DFT results

Formula & Symmetry & Theory & Remark & Result & expt. \\
\hline
OsFeMg$_2$O$_6$ & R3 & r2SCAN meta-GGA & - & heat of formation -1.99 eV per atom & - \\
BaAlBO4 & R3c & r2SCAN meta-GGA & - & average volume per atom 13.5 Å³/atom & - \\
InCs$_3$Cl$_6$ & Fm$\bar{3}$m & r2SCAN meta-GGA & - & net magnetic moment μ 0.00 Bohr magnetons per atom & - \\
ZnGe$_2$P$_2$ & I4$_1$/amd & r2SCAN meta-GGA & the crystal is unstable & energy release (−ΔE) on reactive uptake of O$_2$ 6.36 eV per molecule & - \\
AlCoYLaO$_6$ & P2$_1$ & r²SCAN+U & - & average volume per atom 10.6 Å³/atom & - \\
lithium manganese silicate & Pm & r²SCAN+U & - & heat of formation -2.61 eV per atom & - \\
HfAsTe & Immm & r2SCAN meta-GGA & - & average volume per atom 23.5 Å³/atom & - \\
GaMnLiF$_7$ & C2 & r²SCAN+U & - & density ρ 4.00 g/cm3; E$_{hull}$ (compound itself excluded from the hull) 25 meV/atom & - \\
VNa$_3$Cl$_6$ & P$\bar{3}$1c & GGA-PBE & - & largest atomic magnetic moment 1.70 μ_B; μ$_{0M}$ 0.00 T; E(lowest non-FM order) − E(FM) -1 meV per magnetic atom & - \\
HgLiCsS$_2$ & Cmme & r²SCAN+rVV10 & - & density ρ 5.30 g/cm3; crystal binding energy relative to isolated atoms 2.90 eV per atom & - \\
PdTeS & Pc & r²SCAN+rVV10 & - & average volume per atom 23.1 Å³/atom & - \\
FeBeF$_5$ & Cmc2$_1$ & r²SCANh & - & electronic band gap (r2SCANh hybrid meta-GGA) 4.86 eV; minimum direct gap minus fundamental gap from r2SCANh 0.00 eV & - \\
CrNiF$_6$ & R$\bar{3}$ & r2SCAN meta-GGA & - & density ρ 4.09 g/cm3; E$_{hull}$ (compound itself excluded from the hull) -49 meV/atom; crystal binding energy relative to isolated atoms 4.25 eV per atom & - \\
RuOCl3 & P42/mnm & r²SCAN+rVV10 & - & calculated direct band gap 0.39 eV & - \\
Mo$_3$S$_4$ & Pbam & r2SCAN meta-GGA & - & net magnetic moment μ 0.00 Bohr magnetons per atom & - \\
Fe$_5$Si$_3$O$_{12}$ & R$\bar{3}$c & r²SCAN+U & - & average volume per atom 10.1 Å³/atom & Fe5Si3O12 (Ia-3d): volume 10.06 Å³/atom (diffraction) \\
KAuS2 & P4/mbm & r2SCAN meta-GGA & - & average volume per atom 24.8 Å³/atom & - \\
Ag3NiF6 & P-1 & r²SCAN+U & the magnetic order is undecided & net magnetic moment μ 0.10 Bohr magnetons per atom & - \\
bromine monochloride & P1 & r²SCAN+rVV10 & - & average volume per atom 30.5 Å³/atom & - \\
Be$_2$Sc$_2$C$_2$O & R$\bar{3}$m & r2SCAN meta-GGA & - & density ρ 3.62 g/cm3; crystal binding energy relative to isolated atoms 6.19 eV per atom & - \\
PtCoBa$_2$O$_6$ & C2/m & r²SCAN+U & - & heat of formation -1.88 eV per atom & - \\
VBiO$_3$ & Cc & PBE+U & - & calculated VBM–CBM gap 0.91 eV & - \\
NbK$_3$As$_2$ & Ibam & r2SCAN meta-GGA & - & density ρ 3.14 g/cm3; E$_{hull}$ (compound itself excluded from the hull) 105 meV/atom; crystal binding energy relative to isolated atoms 2.99 eV per atom & - \\
Mg3Pt4Zn & P4/mmm & r2SCAN meta-GGA & - & heat of formation -0.85 eV per atom & - \\